Calculated properties

1. trigonal Cd2MgTe3 (P3m1, no. 156): WC calculated direct band gap 0.950 eV
2. Ba2TiMnSe6 (P-3m1), +0.75% biaxial strain in the (0001) plane: LDA (remark: not the ground state) mean density of states in a window of roughly ±0.2 eV centred on EF 0.342 states/eV per atom, DOS spin polarization near EF -4.00 %, largest local magnetic moment (spin contribution) 2.680 Bohr magnetons
3. cubic ZnIr2Ge (Fm-3m, no. 225): rev-vdW-DF2 average volume per atom 14.1 Å³ per atom
4. monoclinic Bi2CaS3O (Cm, no. 8): GGA-PBEsol average volume per atom 24.2 Å³ per atom
5. monoclinic Zn3PbTeSeS2 (Pm, no. 6): MACE-MPA-0 (machine-learned potential) incompressibility 38 GPa
6. tetragonal Sc2SrS4 (I422, no. 97): r²SCAN static relative permittivity 12.7
7. tetragonal PdO (P4_2/mmc, no. 131): HSE06 calculated direct band gap 0.904 eV; vs experiment: optical gap = 0.8 eV (298 K, Kramers-Kronig analysis)
8. tetragonal SrCsH2F (P4/mmm, no. 123), biaxial ε∥ = +2%, (001) plane: GGA-PBEsol strain energy Es 2.196 meV atom⁻¹, average in-plane stress (tensile positive) 0.946 GPa
9. tetragonal Bi2Ba5OSe (P4/mmm, no. 123), keeping the Ba5Bi2OTe lattice: HSE06 lowest zone-center optical phonon frequency (negative if imaginary) -66.07 cm-1
10. tetragonal CuO (P4_2/mmc, no. 131), keeping the AgO lattice: BLYP (remark: without LO-TO splitting) highest optical phonon frequency at Γ 314 cm-1; vs experiment: unstrained CuO (monoclinic tenorite, C2/c): highest zone-centre phonon = 633.5 cm⁻¹ (powder, in situ Raman)
11. monoclinic InSbTe4 (C2/m, no. 12): GGA-PBEsol lowest zone-center optical phonon frequency (negative if imaginary) 38.49 cm-1
12. trigonal GeV2S4Se2 (P-3m1, no. 164): rVV10 average volume per atom 19.8 Å³ per atom
13. Na2MgTiSe4 (I-4), at 1 GPa: DD-r2SCANH calculated direct band gap 3.934 eV
14. In3AlN4 (P-43m), +2% biaxial strain in the (001) plane: HSE06 calculated E_gap 1.41 eV
15. cubic Cs2RbAs (Fm-3m, no. 225): GGA-PBEsol (remark: without LO-TO splitting) highest optical phonon frequency at Γ 84 cm-1
16. hexagonal AlGaHf (P-6m2, no. 187): MS1 formation energy -0.37 eV per atom
17. tetragonal Sn2AuInCu2 (P-4m2, no. 115): HISS mean density of states in a window of roughly ±0.2 eV centred on EF 0.292 states/eV per atom
18. In2SnS5 (P1): GGA-PBEsol (remark: without LO-TO splitting) highest optical phonon frequency at Γ 370 cm-1
19. triclinic InSe3 (P1, no. 1): optB86b-vdW (remark: doubtful: it includes the strain energy of another functional's geometry) formation energy -0.24 eV per atom
20. cubic MnMo2W (F-43m, no. 216): r2SCAN+SOC mean density of states in a window of roughly ±0.2 eV centred on EF 0.887 states/eV per atom
21. trigonal Sc3AsS2 (P-3m1, no. 164): PET-OMat-S (machine-learned potential) formation energy -1.71 eV per atom
22. tetragonal ordered Ca0.25Sr0.75S (P4/mmm, no. 123): LDA calculated E_gap 2.14 eV
23. Ba2ZrSnO6 (Fm-3m): LDA (remark: doubtful: the cell and its end members may not have kept one structure) enthalpy of mixing ΔH_mix from the Pm-3m end members BaSnO3 and BaZrO3 -30.37 meV atom⁻¹
24. monoclinic HfO2, shear strain of +1.12% between the [001] and [010] directions: GGA-PBEsol lowest zone-center optical phonon frequency (negative if imaginary) 115.6 cm-1, mean high-frequency relative permittivity 4.949, orientationally averaged refractive index in the long-wavelength limit 2.225; vs experiment: HfO2 (monoclinic, P21/c): refractive index = 1.89 (film, at 630 nm, sputtered 180 min, 780 nm thick, spectrophotometry); unstrained HfO2 (phase not stated): electronic permittivity = 4 (from refractive index squared)
25. monoclinic PbThK2SeS3 (Pm, no. 6): GGA-PBEsol (remark: without LO-TO splitting) highest optical phonon frequency at Γ 272 cm-1
26. CdGa4Sb4Te (R3m): PET-OMat-S+D3(BJ) (machine-learned potential) (remark: without LO-TO splitting) highest optical phonon frequency at Γ 218 cm-1
27. trigonal ordered Rb0.5Cs0.5HgAs (P-3m1, no. 164): optB88-vdW (remark: doubtful: it includes the strain energy of another functional's geometry) formation energy -0.38 eV per atom
28. trigonal SnTiZrS6 (P3m1, no. 156): GW (G0W0@HSE06) calculated E_gap 1.63 eV
29. tetragonal Ti5NbC3N3 (P4mm, no. 99): GGA-PBEsol average volume per atom 9.8 Å³ per atom
30. tetragonal CuPt2Hf (I4/mmm, no. 139): rSCAN (remark: doubtful: it includes the strain energy of another functional's geometry) formation energy -0.94 eV per atom
31. orthorhombic NaHF2 (Pnnm, no. 58): DD-r2SCANH calculated E_gap 14.07 eV
32. epsilon-InSe, 6 GPa: rev-vdW-DF2 calculated E_gap 0.50 eV; vs experiment: InSe (P-6m2) at ambient pressure: band gap = 1.31 eV (4 K, near-band-edge photoluminescence peak)